beta-lithium nitridoborate was studied in r2SCAN, where its density equals 1.78 g/cm³, its energy above competing phases equals -203 meV/atom and its cohesive energy equals 4.38 eV/atom. Measurements on it find a density of 1.737 g/cm³ (β, monoclinic, calculated from X-ray cell).
Within r2SCAN, tetragonal Sr₃Rh₂O₇ (space group I4/mmm, no. 139) is found to have a bulk modulus of 150 GPa.
Within r2SCAN, ErCr4Al8 (space group I4/mmm) is found to have a shear modulus of 87 GPa and a Young's modulus of 202 GPa.
Bi3AsTe3 (space group P21/m) was studied in r²SCAN+rVV10, where its bulk modulus equals 29 GPa.
Within r2SCAN, the (100) tetragonal MnAl₃ surface (space group P4₂/mnm, no. 136) is found to have a work function of 3.8 eV.
Within r2SCAN, the (105) surface of CaZr2Ir2 (space group I4/mmm) is found to have a work function of 3.2 eV.
Within r2SCAN, ScRhTe (space group F-43m) is found to have a bulk modulus of 121 GPa.
monoclinic KSbS₂ (space group C2/c, no. 15) was studied in HSE06, where its calculated band gap equals 2.2 eV. In the lab, it shows a band gap of 1.67 eV (polycrystal, 300 K, database entry flagged as not calculated).
chalcopyrite ZnSiP2 (space group I-42d) was studied in r2SCAN, where its relative energy of the α-NaFeO2-type form equals 430 meV per atom.
the (001) orthorhombic Zr₃ZnS surface (space group Cmcm, no. 63) was studied in r2SCAN, where its surface energy equals 1.6 J/m2.
Within PBEsol+DMFT at 600 K with a fixed double counting, paramagnetic, orthorhombic Mn₂SiB₂ (space group Cmmm, no. 65) is found to have a paramagnet's gap by DMFT of 0.0 eV, a mass enhancement by DMFT of 2.67, an electronic heat capacity coefficient γ by DMFT, per formula unit of 47.0 mJ/(mol K²), a largest instantaneous local moment along one axis by DMFT of 2.10 μB and a paramagnet's largest lasting local moment along one axis by DMFT of 0.98 μB.
Within r2SCAN, trigonal LiCrS₂ (space group P3̄m1, no. 164) is found to have a net moment of 0.0 μB/atom.